{"compound": "Cu2Mg", "space_group": "No. 139", "system": "+1.5% uniaxial deformation along [100]", "method": "WC", "D(E) averaged from about 0.2 eV below to about 0.2 eV above E_F [states/eV per atom]": 0.308, "average Fermi velocity [10⁵ m/s]": 10.55, "tension-positive uniaxial stress [GPa]": -0.069}
{"compound": "NiPtGeSi", "space_group": "No. 31", "method": "GGA-PBEsol", "D(E) averaged from about 0.2 eV below to about 0.2 eV above E_F [states/eV per atom]": 0.266}
{"compound": "RuZrSr2O6", "space_group": "No. 123", "method": "r²SCAN", "D(E) averaged from about 0.2 eV below to about 0.2 eV above E_F [states/eV per atom]": 0.210, "spin polarisation of the electronic states near the Fermi level [%]": -85.11, "largest local magnetic moment (spin contribution) [μ_B]": 1.573}
{"compound": "SiTiN2F2", "space_group": "Cmmm", "method": "LDA", "D(E) averaged from about 0.2 eV below to about 0.2 eV above E_F [states/eV per atom]": 0.411}
{"compound": "Pt5Ge2Si3", "space_group": "No. 12", "system": "fixed Co5Ge2Si3 cell", "method": "GGA-PBEsol", "D(E) averaged from about 0.2 eV below to about 0.2 eV above E_F [states/eV per atom]": 0.277}
{"compound": "Mo3W", "space_group": "No. 10", "system": "under biaxial strain of +1.5% in the (001) plane", "method": "LDA", "D(E) averaged from about 0.2 eV below to about 0.2 eV above E_F [states/eV per atom]": 0.599}
{"compound": "Mn3WP2As2", "space_group": "Pm", "system": "+3.6% biaxial strain in the (001) plane, other dimensions held", "method": "r²SCAN", "D(E) averaged from about 0.2 eV below to about 0.2 eV above E_F [states/eV per atom]": 0.477, "spin polarisation of the electronic states near the Fermi level [%]": -8.60, "largest local magnetic moment (spin contribution) [μ_B]": 2.859}
{"compound": "NbTaN", "space_group": "No. 8", "system": "+1.6% biaxial strain parallel to (001), zero out-of-plane strain", "method": "GGA-PBEsol", "D(E) averaged from about 0.2 eV below to about 0.2 eV above E_F [states/eV per atom]": 0.390, "elastic strain energy [meV atom⁻¹]": 12.47, "average in-plane normal stress (+ tensile, − compressive) [GPa]": 9.498}
{"compound": "MoW3", "space_group": "No. 166", "system": "under biaxial strain of +2% in the (0001) plane", "method": "optB88-vdW", "D(E) averaged from about 0.2 eV below to about 0.2 eV above E_F [states/eV per atom]": 0.525, "average Fermi velocity [10⁵ m/s]": 7.533}
{"compound": "Al4TeSe2S", "space_group": "No. 8", "method": "GGA-PBE", "D(E) averaged from about 0.2 eV below to about 0.2 eV above E_F [states/eV per atom]": 0.054}
{"compound": "Ga2NiSe4", "space_group": "No. 121", "system": "+1% biaxial strain parallel to (001), zero out-of-plane strain", "method": "GGA-PBE", "D(E) averaged from about 0.2 eV below to about 0.2 eV above E_F [states/eV per atom]": 0.584, "spin polarisation of the electronic states near the Fermi level [%]": -72.05, "largest local magnetic moment (spin contribution) [μ_B]": 1.093, "elastic strain energy [meV atom⁻¹]": 1.015, "average in-plane normal stress (+ tensile, − compressive) [GPa]": 0.743}
{"compound": "ZnCu2SiO4", "space_group": "No. 164", "method": "GGA-PBE", "D(E) averaged from about 0.2 eV below to about 0.2 eV above E_F [states/eV per atom]": 0.341, "spin polarisation of the electronic states near the Fermi level [%]": -25.11, "largest local magnetic moment (spin contribution) [μ_B]": 0.102}
{"compound": "Pt3PdGe2Si2", "space_group": "No. 6", "method": "GGA-PBE", "D(E) averaged from about 0.2 eV below to about 0.2 eV above E_F [states/eV per atom]": 0.263}
{"compound": "Y2AlSi2", "space_group": "Immm", "method": "GGA-PBE", "D(E) averaged from about 0.2 eV below to about 0.2 eV above E_F [states/eV per atom]": 0.469}
{"compound": "HgTi2N2", "space_group": "No. 99", "system": "pressure: 10 GPa", "method": "PW91", "D(E) averaged from about 0.2 eV below to about 0.2 eV above E_F [states/eV per atom]": 0.408}
{"compound": "CsCl-type FeCo", "system": "-2% uniaxial deformation along [110]", "measured": "unstrained Fe0.5Co0.5 (B2, Pm-3m): ordered moment = 3 μB (for Fe, ordered alloy, approximate value, polarised neutron diffraction)", "method": "GGA-PBEsol", "D(E) averaged from about 0.2 eV below to about 0.2 eV above E_F [states/eV per atom]": 0.738, "average Fermi velocity [10⁵ m/s]": 3.387, "spin polarisation of the electronic states near the Fermi level [%]": -62.19, "largest local magnetic moment (spin contribution) [μ_B]": 2.695, "elastic strain energy [meV atom⁻¹]": 3.995, "tension-positive uniaxial stress [GPa]": -5.136}
{"compound": "silicon carbide", "space_group": "No. 6", "method": "WC", "D(E) averaged from about 0.2 eV below to about 0.2 eV above E_F [states/eV per atom]": 0.207}
{"compound": "3R-NbSe2", "space_group": "R3m", "method": "optB88-vdW", "D(E) averaged from about 0.2 eV below to about 0.2 eV above E_F [states/eV per atom]": 0.961, "average Fermi velocity [10⁵ m/s]": 2.240}
{"compound": "TaHfSi4", "space_group": "No. 22", "method": "r²SCAN", "D(E) averaged from about 0.2 eV below to about 0.2 eV above E_F [states/eV per atom]": 0.214}
{"compound": "Ni3Co", "space_group": "No. 166", "system": "-1.5% [0001] uniaxial strain, lateral dimensions fixed", "measured": "unstrained Ni3Co (alloy, Fm-3m): ordered moment = 1.9 μB (for Co, neutron diffuse scattering)", "method": "GGA-PBEsol", "D(E) averaged from about 0.2 eV below to about 0.2 eV above E_F [states/eV per atom]": 1.206, "average Fermi velocity [10⁵ m/s]": 2.987, "spin polarisation of the electronic states near the Fermi level [%]": -73.69, "largest local magnetic moment (spin contribution) [μ_B]": 1.720, "elastic strain energy [meV atom⁻¹]": 3.847, "tension-positive uniaxial stress [GPa]": -7.122}
{"compound": "Al4P3", "space_group": "R-3m", "system": "on the lattice of Sn4P3", "method": "r2SCAN+rVV10", "remark": "doubtful", "D(E) averaged from about 0.2 eV below to about 0.2 eV above E_F [states/eV per atom]": 0.346}
{"compound": "SnGe7Si2", "space_group": "R3m", "system": "+0.75% biaxial strain in the (0001) plane", "method": "GFN1-xTB (tight binding)", "D(E) averaged from about 0.2 eV below to about 0.2 eV above E_F [states/eV per atom]": 0.063, "elastic strain energy [meV atom⁻¹]": 1.053, "average in-plane normal stress (+ tensile, − compressive) [GPa]": 0.921}
{"compound": "ReTiS4", "space_group": "No. 187", "system": "pressure: 4 GPa", "method": "rev-vdW-DF2", "D(E) averaged from about 0.2 eV below to about 0.2 eV above E_F [states/eV per atom]": 0.753}
{"compound": "TaTiC2", "space_group": "No. 123", "method": "LAK", "D(E) averaged from about 0.2 eV below to about 0.2 eV above E_F [states/eV per atom]": 0.279, "average Fermi velocity [10⁵ m/s]": 7.544}
{"compound": "LiSbS2", "space_group": "Pmmm", "system": "at 4 GPa", "method": "WC", "D(E) averaged from about 0.2 eV below to about 0.2 eV above E_F [states/eV per atom]": 0.352, "average Fermi velocity [10⁵ m/s]": 5.386}
{"compound": "cubic perovskite NbBaO3", "method": "PW91", "D(E) averaged from about 0.2 eV below to about 0.2 eV above E_F [states/eV per atom]": 0.250}
{"compound": "SnAuZnLi", "space_group": "No. 216", "system": "pressure: 3 GPa", "method": "r2SCAN+SOC", "D(E) averaged from about 0.2 eV below to about 0.2 eV above E_F [states/eV per atom]": 0.207, "average Fermi velocity [10⁵ m/s]": 10.57}
{"compound": "AlHgSc6C2", "space_group": "No. 123", "method": "GGA-PBE", "D(E) averaged from about 0.2 eV below to about 0.2 eV above E_F [states/eV per atom]": 0.708}
{"compound": "tantalum nitride", "space_group": "No. 194", "method": "GGA-PBEsol", "D(E) averaged from about 0.2 eV below to about 0.2 eV above E_F [states/eV per atom]": 0.251}
{"compound": "Ga2Li", "space_group": "No. 225", "method": "r2SCAN+D3(BJ)", "D(E) averaged from about 0.2 eV below to about 0.2 eV above E_F [states/eV per atom]": 0.335, "average Fermi velocity [10⁵ m/s]": 12.85}
{"compound": "Al6Cu2Rh", "space_group": "No. 139", "system": "pressure: 3 GPa", "method": "MS2", "D(E) averaged from about 0.2 eV below to about 0.2 eV above E_F [states/eV per atom]": 0.335}
{"compound": "Al2Hf4CN", "space_group": "No. 164", "method": "TPSS", "D(E) averaged from about 0.2 eV below to about 0.2 eV above E_F [states/eV per atom]": 0.347}